First-principles data

Calculations on hexagonal Mn5Si3 (P63/mcm) with r²SCAN yield an energy of formation of -0.38 eV per atom. Experiment gives Mn5Si3 (P63/mcm) a formation enthalpy of -231 kJ/mol, or -0.299 eV/atom (298 K). With r²SCAN, we obtain for B1 Pd4 (C2/c) a bulk modulus of 170 GPa. With r2SCAN+rVV10, we obtain for Cd4TeS3 (P-43m) a density of 5.14 g/cm³, an energy above competing phases of 33 meV/atom and a cohesive energy of 2.80 eV/atom. With r2SCAN+rVV10, we obtain for indium gallium zinc oxide (R3m) a bulk modulus of 185 GPa. With r²SCAN, we obtain for the (311) surface of Ti3Ni20B6 (Fm-3m) (no spin) a surface energy of 2.73 J/m². Calculations on Li5 Sn2 (R$\bar{3}$m) with r²SCAN yield a volume of 18.0 Å³ per atom. In experiments on it, the volume is 18.37 Å³/atom (diffraction). Calculations on a neutral missing Si atom (v$_\text{Si}$) in zirconium silicate (I4$_1$/amd) (in the silicon-rich limit) with r²SCAN yield a defect formation energy of 13.54 eV. Calculations on the Pt6 Ti1 Y1(112) surface (P4/mmm) with the study of adsorption in BEEF-vdW (on RPBE's structures) yield a spread of the adsorption energy of CO over BEEF-vdW's ensemble of 0.26 eV. Calculations on the C1 In1 Mn3(310) surface (Pm$\bar{3}$m) with r²SCAN yield a work function of 4.07 eV. With r2SCAN+rVV10, we obtain for Cs6 Mg1 O4 (P6$_3$mc) a density of 5.36 g/cm³, an energy above competing phases of 48 meV/atom and a cohesive energy of 3.11 eV/atom. With r²SCAN, we obtain for Ga2 N1 Sc6 (Fm$\bar{3}$m) a shear modulus of 48 GPa and a Young's modulus of 122 GPa. With r2SCAN+rVV10, we obtain for the (110) surface of LiGaS2 (I-42d) an ionization potential of 6.56 eV.